Formula & Symmetry & System & Theory & Remark & Result & experiment \\
\hline
MgCd4S2Se3 & R3m & - & DFT-PBEsol & - & formation energy -0.73 eV per atom & - \\
tetragonal intermetallic CaAgGa3 & I-4m2, no. 119 & - & vdW-DF3-opt1 & - & density of states within about 0.2 eV of the Fermi level 0.348 states/eV per atom & - \\
In2Al2AsSb3 & P-4m2 & - & WC & - & calculated band gap 0.21 eV & - \\
rhombohedral Al1 B1 Ga2 P4 & R3m, no. 160 & in the unit cell of Ga2AlBAs4 & DFT-HSE06 & - & calculated smallest direct gap 1.347 eV & - \\
AuCu6Ge & P-6m2 & - & MACE-MPA-0 (machine-learned potential) & - & formation energy -0.02 eV per atom & - \\
tetragonal intermetallic TaMo7 & P4/mmm, no. 123 & - & DFT-HSE06 & - & volume 15.7 Å³ per atom & - \\
MgTiCu2Ga2 & P-3m1 & - & PET-OMAD-S (machine-learned potential) & - & formation energy -0.31 eV per atom & - \\
scheelite-type yttrium arsenate & - & - & mBJ & - & calculated band gap 6.13 eV & - \\
NaSrInF6 & P312 & - & DFT-HSE06 & - & calculated band gap 7.78 eV & - \\
tetragonal intermetallic TiZrNi & I4mm, no. 107 & - & SevenNet-0 (machine-learned potential) & - & formation energy -0.24 eV per atom & - \\
rhombohedral Al4 As4 Cd1 S1 & R3m, no. 160 & (0001) biaxial strain, ε = +1.5% & r2SCAN0 & - & calculated smallest direct gap 3.299 eV & - \\
Ta2TiCo9 & P-3m1 & - & MACE-MPA-0 (machine-learned potential) & - & formation energy -0.25 eV per atom & - \\
cubic nickel tin oxide Ni2SnO4 & Fd-3m, no. 227 & - & mBEEF & not the ground state & net magnetic moment 0.57 μB per atom & - \\
rhombohedral C4 Si3 Ti1 & R3m, no. 160 & - & DFT-r2SCAN & - & lattice constant a 3.128 Å; lattice constant c 31.17 Å; density 3.398 g/cm³; mean distance to the nearest neighbour 1.904 Å & - \\
InAlS3 & R3m & +0.75% biaxial strain in the (0001) plane & PET-OMat-S+D3(BJ) (machine-learned potential) & - & energy relative to the unstrained cell 0.843 meV/atom; mean in-plane stress, positive in tension 0.869 GPa & - \\
W3MoS3Se5 & P3m1 & +2% biaxial strain in the (0001) plane & r2SCAN+D3(BJ) & without LO-TO splitting & highest zone-center phonon frequency 413 cm⁻¹ & - \\
monoclinic At4 La3 Se3 Te1 Y1 & Cm, no. 8 & - & r2SCAN+D3(BJ) & - & hole mass (harmonic mean over directions) 0.659 m_e; highest zone-centre vibration of the computed cell 180.2 cm⁻¹; energy of mixing from La4TeSe3At4 and Y4TeSe3At4 in the Cm structure 12.35 meV/atom & - \\
orthorhombic intermetallic Li2Zn & Cmcm, no. 63 & - & DFT-HSE06 & - & lowest optical phonon at the zone centre (negative if imaginary) 26.65 cm⁻¹ & - \\
tetragonal intermetallic YRh2Sn & I4/mmm, no. 139 & +4.5% shear deformation between [110] and [001] & DFT-PBEsol & without LO-TO splitting & highest zone-center phonon frequency 213 cm⁻¹ & - \\
triclinic Au1 Cd1 Na1 S2 Se2 Si1 & P1, no. 1 & - & DFT-r2SCAN & - & hole mass (harmonic mean over directions) 1.609 m_e & - \\
triclinic S1 Se3 & P1, no. 1 & - & OFR2 & doubtful: it includes the strain energy of another functional's geometry & energy of mixing from S and Se in the C2221 structure 16.63 meV/atom & - \\
cubic scandium gold germanide ScAuGe & F-43m, no. 216 & - & DFT-r2SCAN & - & mean lattice thermal conductivity at 300 K 13.86 W/(m K); mean lattice thermal conductivity at 300 K with a single isotope of each element 13.96 W/(m K) & - \\
tetragonal magnesium zinc oxide MgZn2O3 & I4/mmm, no. 139 & under 1.5 GPa pressure & DD-RSH-CAM & - & calculated band gap 4.80 eV & MgZn2O3 (alloy, P63mc): band gap 3.99 eV (film, optical transmission) \\
orthorhombic tin vanadium germanide SnVGe2 & Pmc2_1, no. 26 & - & DFT-PBEsol & doubtful & density of states within about 0.2 eV of the Fermi level 0.738 states/eV per atom & - \\